orthorhombic Al₃PAs₂ (space group Imm2)
functional: r²SCAN+rVV10
remark: without LO-TO splitting
highest-frequency Γ mode without LO–TO splitting: 425 cm⁻¹

B2 cobalt aluminide (space group Pm-3m)
functional: PBEsol
remark: without LO-TO splitting
highest-frequency Γ mode without LO–TO splitting: 341 cm⁻¹

monoclinic PdPtSi₂ (space group P2₁/m)
functional: PET-OMat-S (machine-learned potential)
remark: without LO-TO splitting
highest-frequency Γ mode without LO–TO splitting: 387 cm⁻¹

orthorhombic BaZnF₄ (barium zinc fluoride) (space group Cmc2₁)
functional: PBEsol
remark: without LO-TO splitting
highest-frequency Γ mode without LO–TO splitting: 466 cm⁻¹

rhombohedral AlH₃ (aluminum hydride) (space group R-3c), biaxially strained by -0.75% in the (10-10) plane
functional: PBEsol
remark: without LO-TO splitting
highest-frequency Γ mode without LO–TO splitting: 1945 cm⁻¹

orthorhombic SnPb₂S₃ (space group Immm)
functional: LDA
remark: without LO-TO splitting
highest-frequency Γ mode without LO–TO splitting: 218 cm⁻¹

BiSbSe3, sheet, +1.5% biaxial strain in its plane
functional: PET-OMAD-S+D3(BJ) (machine-learned potential)
remark: without LO-TO splitting
highest-frequency Γ mode without LO–TO splitting: 208 cm⁻¹

hexagonal Al₂SeS (space group P-6m2), with the lattice vectors of Ga₂SeS
functional: PET-OMAD-S+D3(BJ) (machine-learned potential)
remark: without LO-TO splitting
highest-frequency Γ mode without LO–TO splitting: 477 cm⁻¹

GeO2 (space group P6422), on the lattice of TiO2
functional: MACE-MPA-0 (machine-learned potential)
remark: without LO-TO splitting
highest-frequency Γ mode without LO–TO splitting: 789 cm⁻¹
measured: unstrained GeO2 (rutile, P42/mnm): highest zone-centre phonon = 870 cm⁻¹ (single crystal, nonpolarized backscattering Raman)

tetragonal tungsten trioxide (space group P4/nmm)
functional: PW91
remark: without LO-TO splitting
highest-frequency Γ mode without LO–TO splitting: 1012 cm⁻¹

rhombohedral AlGaP₂ (space group R3m)
functional: r²SCAN+D3(BJ)
remark: without LO-TO splitting
highest-frequency Γ mode without LO–TO splitting: 470 cm⁻¹

trigonal Hf₃S₄Se₂ (space group P-3m1)
functional: PBE+D3(BJ)
remark: without LO-TO splitting
highest-frequency Γ mode without LO–TO splitting: 325 cm⁻¹

tetragonal Ca₆N₂PAs (space group P4/mmm)
functional: PET-OMat-S (machine-learned potential)
remark: without LO-TO splitting
highest-frequency Γ mode without LO–TO splitting: 489 cm⁻¹

4H-zinc sulfide, ε_biax = +1.5% in the (0001) plane, all other strains zero
functional: PBEsol
remark: without LO-TO splitting
highest-frequency Γ mode without LO–TO splitting: 327 cm⁻¹
measured: unstrained ZnS (F-43m): highest zone-centre phonon = 277 cm⁻¹ (Raman scattering at room temperature)

RhCo (space group P3m1)
functional: MACE-MPA-0 (machine-learned potential)
remark: without LO-TO splitting
highest-frequency Γ mode without LO–TO splitting: 253 cm⁻¹

orthorhombic CuYOS (space group Pmm2)
functional: MACE-MPA-0 (machine-learned potential)
remark: without LO-TO splitting
highest-frequency Γ mode without LO–TO splitting: 411 cm⁻¹

trigonal Al₂InGaO₆ (space group P-3m1)
functional: MACE-MPA-0 (machine-learned potential)
remark: without LO-TO splitting
highest-frequency Γ mode without LO–TO splitting: 704 cm⁻¹

tetragonal HfAl₂CaO₆ (space group P4/mmm)
functional: MACE-MPA-0 (machine-learned potential)
remark: without LO-TO splitting
highest-frequency Γ mode without LO–TO splitting: 821 cm⁻¹

WMoO4 (space group Cmmm), +0.75% uniaxial strain along [010]
functional: PBE
remark: without LO-TO splitting
highest-frequency Γ mode without LO–TO splitting: 697 cm⁻¹

ferroelectric lithium tantalate
functional: PBEsol
remark: without LO-TO splitting
highest-frequency Γ mode without LO–TO splitting: 907 cm⁻¹

cubic HfSiO₄ (hafnium silicate) (space group F-43m)
functional: PBE+D3(BJ)
remark: without LO-TO splitting
highest-frequency Γ mode without LO–TO splitting: 1055 cm⁻¹
measured: HfSiO4 (I41/amd): highest zone-centre phonon = 1018 cm⁻¹ (Raman spectroscopy)

orthorhombic Cr₃HfN₄ (space group Cmmm)
functional: MACE-MPA-0 (machine-learned potential)
remark: without LO-TO splitting
highest-frequency Γ mode without LO–TO splitting: 526 cm⁻¹

2H-copper gallium oxide (space group P6₃/mmc)
functional: r²SCAN+D3(BJ)
remark: without LO-TO splitting
highest-frequency Γ mode without LO–TO splitting: 777 cm⁻¹
measured: CuGaO2 (rhombohedral delafossite, R-3m): highest zone-centre phonon = 729 cm⁻¹ (Raman spectroscopy)

trigonal GaAlAs₂ (space group P3m1), with the lattice vectors of AlGaP₂
functional: PBE
remark: without LO-TO splitting
highest-frequency Γ mode without LO–TO splitting: 411 cm⁻¹

GaInSe₂, free-standing 2D crystal, isotropic in-plane strain of -0.75%
functional: PET-MAD-S 1.6+D3(BJ) (machine-learned potential)
remark: without LO-TO splitting
highest-frequency Γ mode without LO–TO splitting: 274 cm⁻¹

cooperite (platinum(II) sulfide), biaxially strained by +1.5% in the (100) plane
functional: rev-vdW-DF2
remark: without LO-TO splitting
highest-frequency Γ mode without LO–TO splitting: 447 cm⁻¹

orthorhombic AlGaAsSb (space group Pmm2)
functional: PBE
remark: without LO-TO splitting
highest-frequency Γ mode without LO–TO splitting: 339 cm⁻¹

monoclinic BiLaBaI₈ (space group C2)
functional: MACE-MPA-0 (machine-learned potential)
remark: without LO-TO splitting
highest-frequency Γ mode without LO–TO splitting: 115 cm⁻¹

hexagonal Sn₃P₄ (space group P6₃/m)
functional: LDA
remark: without LO-TO splitting
highest-frequency Γ mode without LO–TO splitting: 380 cm⁻¹

rhombohedral Hf₂SrBaO₆ (space group R3m)
functional: PBEsol
remark: without LO-TO splitting
highest-frequency Γ mode without LO–TO splitting: 846 cm⁻¹

rhombohedral Al₂YLaO₆ (space group R32), uniaxial [11-20] strain of +3.6%, laterally clamped
functional: PBEsol
remark: without LO-TO splitting
highest-frequency Γ mode without LO–TO splitting: 714 cm⁻¹

cubic RuV₆Ge (space group Pm-3)
functional: MACE-MPA-0 (machine-learned potential)
remark: without LO-TO splitting
highest-frequency Γ mode without LO–TO splitting: 218 cm⁻¹